At the G0W0 from r²SCAN (with r²SCAN's spin-orbit coupling added) level, rock-salt MgSe (Fm-3m) shows a theoretical min. direct gap (G0W0, incl. SOC) of 4.21 eV and a theoretical ΔEg (direct minus fundamental, SOC-corrected G0W0) of 0.79 eV.
At the DFT (r2SCAN) level, Pt4BeZn3 (P4/mmm, No. 123) shows a formation energy of -0.67 eV atom⁻¹.
At the Boltzmann equation in PET-OMat, on a structure that the potential relaxed and DFT didn't, with Ga's mass set to 50.9 level, Ni2Ga2Ge2O9 (Cc, No. 9) (temperature: 300, mass of: Ga, mass: 50.9) shows an average lattice thermal conductivity at 300 K from the Boltzmann transport equation (machine-learned potential, mass of one element changed) of 7.46 W/mK, a directionally averaged lattice thermal conductivity of the isotopically pure crystal at 300 K from the Boltzmann transport equation using a machine-learned interatomic potential, with a modified mass for one element of 7.54 W/mK, a mean relative phonon linewidth at 300 K (BTE, machine-learning potential, one element's mass changed) of 1.80 %, a wave-like tunneling fraction of κL at 300 K from the Boltzmann transport equation with a machine learning potential and one element's atomic mass altered of 10.86 %, a MLP-BTE ratio of four-phonon to total scattering for heat-conducting modes at T = 300 K, with the mass of one atomic species altered of 4.2 % and a phonon mean free path at 50% cumulative lattice thermal conductivity at 300 K (BTE, machine-learning potential, one element's mass changed) of 34.3 nm.
According to DFT (r2SCAN), KZr5S8 (C2/m, No. 12) has a compression modulus of 59 GPa.
According to DFT (r2SCAN), Gd2Cu2As3O (P21/m) has an atomic volume of 17.9 A^3/atom.
At the DFT (r2SCAN) level, Cr3Se8 (R-3, No. 148) shows a shear modulus μ of 48 GPa and a modulus of elasticity of 114 GPa.
According to DFT (r2SCAN), ZrMnFe (Amm2, No. 38) has a compression modulus of 107 GPa.
According to Boltzmann equation in the hybrid HSE06+D3, Pt2Se3 (R-3m) (remark: relaxed again to a c axis 11% shorter than its try's) has a κC/(κP + κC) at 300 K (phonon BTE, HSE06) of 1.26 % and a HSE06 mean relative line width of the phonon modes at 300 K from the Peierls-Boltzmann equation of 0.30 %.
According to DFT (r2SCAN), the (310) surface of MgCr2Se4 (Fd-3m) (remark: may be polar) has a surface energy σ of 0.74 J/m2.
At the DFT (PBEsol) level, La4SbTe7 (P-4m2, No. 115) shows a formation energy of -1.39 eV atom⁻¹.
According to DFT (r2SCAN), Bi3FeO7 (P21, No. 4) has a theoretical Eg (direct) of 0.65 eV.
At the DD-r²SCANH level, TbBiSe3 (R3m) (remark: 4f levels left out) shows an energy by which the lowest direct gap exceeds the band gap with the DD-r2SCANH functional of 0.02 eV.
According to DFT (r2SCAN), La2Pt4Ga3 (Cmce, No. 64) has a r2SCAN electron-phonon resistivity at 300 K in the lowest-resistivity direction of 121.22 μΩ-cm, a resistivity anisotropy ρ_max/ρ_min (r2SCAN) of 1.55, an electrical resistivity due to phonon scattering at 77 K, calculated with Ziman's formula and the r2SCAN functional of 31.92 μΩ-cm, a phonon-limited temperature coefficient of resistivity α (r2SCAN, 300 K) of 0.340 % per K, a Drude mean free time of electrons at 300 K from the r2SCAN functional of 4.1 fs and a plasma energy ħω_p (r2SCAN) of 2.90 eV.
According to DFT (r2SCAN), Ni2Zn2Ge (P-3m1, No. 164) has a theoretical E_gap of 0.00 eV.
At the DFT (r2SCAN) level, Ru3Al2Si (Immm, No. 71) shows a shear modulus μ of 130 GPa and a modulus of elasticity of 332 GPa.
According to hybrid DFT (HSE06), DyHCl2 (P21/m, No. 11) (remark: 4f levels left out) has a theoretical E_gap of 4.34 eV.
At the Boltzmann equation in r²SCAN, with S's mass set to 79 level, Ag2MgSiTeS3 (Cm, No. 8) (temperature: 300, mass of: S, mass: 79.0) shows a relative coherence contribution to the lattice thermal conductivity at 300 K (BTE, r2SCAN, one element's mass changed) of 21.79 %, a r2SCAN BTE 4ph share of heat-carrying phonon scattering at T = 300 K with mass substitution on one element of 31.0 %, a mean free path Λ50 at which the normalized cumulative κ_lat reaches 0.5 (r²SCAN BTE, one element's mass modified, T = 300 K) of 9.8 nm, a lattice thermal conductivity along the a axis at 300 K from the Boltzmann transport equation in r2SCAN with the atomic mass of one element changed of 0.67 W/mK, a b-direction κph at 300 K from the Peierls–Boltzmann equation at the r²SCAN level, with one element assigned a different atomic mass of 0.83 W/mK and a κL along c at 300 K (r2SCAN BTE, mass of one atomic species changed) of 0.60 W/mK.
At the the Boltzmann equation for a metal (on r²SCAN's electron-phonon coupling, with PBEsol's spin-orbit correction) level, Ta3W2Os (P-3m1, No. 164) (spin-orbit: if heavy) shows a phonon contribution to the electrical resistivity at 300 K at the r2SCAN level, with any spin-orbit coupling (SOC) correction included of 8.35 μΩ-cm, an intrinsic (phonon-limited) resistivity along the easy transport direction at 300 K of 7.87 μΩ-cm, a resistivity anisotropy ρ_max/ρ_min of 1.21, an electron mean free path λ at 300 K (r2SCAN, with any SOC correction) of 18.5 nm, an electron transport relaxation time τtr at 300 K (Drude model, r2SCAN, incl. any SOC correction) of 22.5 fs and an electrical resistivity of a square nanowire 8 nm wide at 300 K (r2SCAN, with any SOC correction) of 21.9 μΩ-cm.
At the r²SCAN+U level, KDyCu6O8 (Pm-3, No. 200) shows a density ρ of 6.66 g/cc and a signed distance to the hull of all other phases (positive above) of 61 meV per atom.
At the DFT (r2SCAN) level, Ti4ON3 (Pm-3m, No. 221) shows a shear modulus μ of 177 GPa and a modulus of elasticity of 440 GPa.
At the r²SCAN+rVV10 level, the RuAuBe2 (100) surface (Fm-3m, No. 225) shows an E_vac − EF of 4.76 eV.
At the Kwant, on bands from HSE06's form (at 32% exact exchange) with spin-orbit coupling level, Mg2SeS (P-4m2, No. 115) (donors: 5, acceptors: 5, bias: 0.3, share: 32) (remark: or more) shows a tunneling resistance-area product (RA) at zero bias of 5 log₁₀ of Ω cm².
At the Boltzmann equation in r²SCAN+rVV10 level, ScInTe3 (R3m, No. 160) (temperature: 300) shows a direction-averaged lattice contribution to the thermal conductivity at 300 K from Boltzmann transport theory at the r2SCAN level of 4.16 W/mK, a worst-direction phonon thermal conductivity kph at 300 K (Boltzmann transport, r2SCAN) of 1.30 W/mK, a r2SCAN Boltzmann-transport lattice thermal conductivity anisotropy (highest/lowest direction) at 300 K of 4.31 and a r2SCAN+vdW average phonon linewidth-to-frequency ratio at 300 K of 1.3 %.
At the r²SCAN+rVV10 level, Au3TiTe4 (P2/m, No. 10) (remark: the magnetic order is undecided) shows a magnetic moment per atom of 0.08 μB/atom.
According to strained cells' levels (r²SCAN, without spin-orbit coupling), InGeSe (R-3m) has an electron DP constant of 4.7 eV.
At the G0W0 from r²SCAN (with r²SCAN's spin-orbit coupling added) level, BeGeAs2 (I-42d) shows a theoretical ΔEg (direct minus fundamental, SOC-corrected G0W0) of 0.37 eV.
According to r²SCAN+rVV10, LaRhTeO6 (P312, No. 149) (temperature: 300) has a lattice thermal conductivity along the most conductive direction at 300 K (BTE, r2SCAN) of 9.25 W/mK, a r2SCAN-BTE orientationally averaged lattice thermal conductivity at 300 K in the isotopically pure limit of 8.55 W/mK, a fractional four-phonon contribution to the inverse lifetime of heat-carrying phonons at 300 K from Boltzmann transport theory at the r2SCAN level of 4.0 %, a phonon mean free path at 50% cumulative lattice thermal conductivity at 300 K (BTE, r2SCAN) of 32.4 nm, a r2SCAN-BTE κl ∥ a at 300 K of 9.25 W/mK and a lattice contribution to the thermal conductivity along b at 300 K (Boltzmann transport, r2SCAN meta-GGA) of 9.25 W/mK.
According to hybrid DFT (HSE06), Li2WO4 (lithium tungstate) (Fd-3m, No. 227) has a theoretical E_gap of 6.50 eV. Experiment gives Li2WO4 (R-3) an optical gap of 3.5 eV (indirect-transition Tauc fit, Kubelka-Munk Tauc plot).
According to hybrid DFT (HSE06), BeSnSb2 (I-42d, No. 122) has a theoretical Eg (direct) of 0.79 eV.
At the DD-RSH-CAM with spin-orbit coupling level, SnW2O8 (P2/c, No. 13) shows a theoretical smallest vertical gap relative to the band gap Eg, both from DD-RSH-CAM of 0.08 eV.
At the BSE on r²SCAN level, Cd5TeS4 (I-4, No. 82) shows a S K-edge linear dichroism of 0.02 Mb and a BSE core-exciton binding energy of the first S K-edge peak of -1.5 eV.
According to DFT (r2SCAN), NaTa3O8 (Ibam, No. 72) has an atomic volume of 11.0 A^3/atom. Experimentally, NaTa3O8 (Ibam) has a volume of 11.05 Å³/atom (diffraction).